Ag5CuSn2 (space group #42), V(Cu)× defect, pure-element reservoirs, 32-atom supercell | MACE-MPA-0 (machine-learned potential) | formation enthalpy 0.06 eV
Ni2GaGeO6 (space group #146) | r2SCAN meta-GGA | average DOS within approximately ±0.4 eV of the Fermi level 0.215 states/eV per atom | spin polarization near the Fermi level 99.75 % | largest local magnetic moment (spin contribution) 1.381 μ_B
ZrW4Mo5 (space group #123) | EAM (force field) | elastic constant C44 120.7 GPa | Voigt-Reuss-Hill Poisson ratio ν_VRH 0.297 | vL (polycrystal) 5.300 km/s | speed of sound (shear waves, polycrystal) 2.850 km/s | Debye temperature from elastic constants 372.1 K
Cs2KTiF6 (space group #225) | SOGGA11 | average DOS within approximately ±0.4 eV of the Fermi level 0.423 states/eV per atom | spin polarization near the Fermi level 99.37 % | largest local magnetic moment (spin contribution) 0.895 μ_B
CaPd2Ga3 (space group #191), Zn(Ga) defect, 1-in-18 replacement | HSE03 | average DOS within approximately ±0.4 eV of the Fermi level 0.367 states/eV per atom
MnCoP6 (space group #12), Co(Mn)× defect, pure-element reservoirs, 32-atom supercell | HSE06 hybrid DFT (remark: doubtful: it includes the strain energy of another functional's geometry) | formation enthalpy -1.51 eV
lanthanum monosilicide (LaSi) (space group #63) | rMS-RPBEl | average DOS within approximately ±0.4 eV of the Fermi level 0.663 states/eV per atom
Mg2Pd3Zn4 (space group #12), (001)-oriented surface, 15.0-Å-thick slab | GGA-PBEsol | calculated Eg 0.00 eV
HgZnSe2 (space group #122) | WC | formation energy from the elements -0.43 eV per atom
CuAg3Ga2Al2Te8 (space group #5) | evGW0@r2SCAN | calculated Eg 0.98 eV
Cs2CuMnCl6 (space group #139), (100)-oriented surface, 7.2-Å-thick slab | HISS | conduction band minimum below the vacuum level 5.88 eV
perovskite YTiO3, P(O) defect (5-fold site), 1-in-24 replacement | r2SCAN+D3(BJ)-ATM (remark: doubtful: it includes the strain energy of another functional's geometry) | energy of substitution 6.34 eV
Sn2GeSi (space group #8), V(Ge)× defect (next to 4 Sn), pure-element reservoirs, 24-atom supercell | GGA-PBEsol | formation enthalpy 1.45 eV
TaMoWAl (space group I4/mmm) | LAK | calculated Eg 0.00 eV
UPt (space group Cmcm), (001) surface, 6.0 Å film | BEEF-vdW (remark: doubtful) | E_vac − EF 3.83 eV
copper metasilicate (CuSiO3) (space group #51) | LC-ωPBE (remark: not the ground state; doubtful) | calculated largest gap near EF 8.994 eV [experimental value: CuSiO3 (dehydrated dioptase, R-3): band gap 3.52 eV (powder, 300 K, UV-VIS reflectance)]
ScSbS3 (space group P21/m), sheet, 2 layers | rev-vdW-DF2 | conduction-band effective mass 0.63 m_e
KNa2PO3S (space group #8), Sb(S) defect, 1-in-4 replacement | WC (remark: doubtful: it includes the strain energy of another functional's geometry) | energy of substitution 3.73 eV
NiIrCu12 (space group #2) | MACE-MPA-0 (machine-learned potential) | G_VRH 52.13 GPa | isotropic Young's modulus in the Voigt–Reuss–Hill (VRH) scheme 139.8 GPa | highest Γ-point phonon frequency of the simulation cell 233.5 cm^-1 | alloy formation enthalpy from the C2/m parent compounds NiCu6 and IrCu6 -3.048 meV/atom | Voigt-Reuss-Hill Poisson ratio ν_VRH 0.341 | vL (polycrystal) 4.671 km/s
PdSe2O5 (space group #15) | HSE06 hybrid DFT | calculated largest gap near EF 2.853 eV | calculated ε(lowest unoccupied) − ε(highest occupied) 2.853 eV
Ca2MgO3 (space group #71), (001)-oriented surface, 4.9-Å-thick slab | rigid-ion Morse (force field) | surface formation energy 1.53 J m⁻²
cesium bromide (CsBr), (10-10)-cut slab, thickness ≈ 13 Å, K substituted for the outermost Cs | DFT-LDA | IP 5.45 eV
gadolinium tritelluride (GdTe3), Br(Te) defect (6-fold site) in a sheet, 1-in-24 replacement | HSE06 hybrid DFT (remark: doubtful) | E_vac − EF 4.98 eV
MnAu2Ag6 (space group #12) | GGA-PBEsol | cell volume per atom 16.5 Å³/atom
Al5N2PSb2 (space group #44) | SevenNet-l3i5 (machine-learned potential) | formation energy from the elements -0.37 eV per atom
RbK3Na2Bi2 (space group #156) | HSE06 hybrid DFT | calculated largest gap near EF 0.440 eV | calculated ε(lowest unoccupied) − ε(highest occupied) 0.440 eV
TiSn4S2Se8 (space group P3m1), neutral S-on-Se antisite (site 4 of 8), 45-atom cell, from the pure elements | DFT-LDA (remark: doubtful: it includes the strain energy of another functional's geometry) | formation enthalpy -0.29 eV
Bi2InS4Cl (space group #12), (010)-oriented surface, 5.8-Å-thick slab | r2SCAN+rVV10 | conduction band minimum below the vacuum level 4.27 eV
Zr3Ir2PdAl3, (10-10)-cut slab, slab thickness of about 12 Å, indexed in the ordered cell, Zr atoms nearest the surface replaced with Ta | HSE06 hybrid DFT | average DOS within approximately ±0.2 eV of the Fermi level 0.467 states/eV per atom
Mn3Ru3ZnP4 (space group #187), Se(P) defect (9-fold site), 1-in-12 replacement | r2SCAN meta-GGA | average DOS within approximately ±0.4 eV of the Fermi level 0.454 states/eV per atom | spin polarization near the Fermi level -12.18 % | total spin magnetic moment of the cell 26.82 μ_B | largest local magnetic moment (spin contribution) 3.214 μ_B
Be2Zn3SSe4 (space group #119), As(S) defect, 1-in-5 replacement | SevenNet-0 (machine-learned potential) | energy of substitution 1.69 eV
Pb2HgO2Cl2 (space group C2/m), (010) surface, 5.8 Å film | GGA-PBEsol | IP 5.79 eV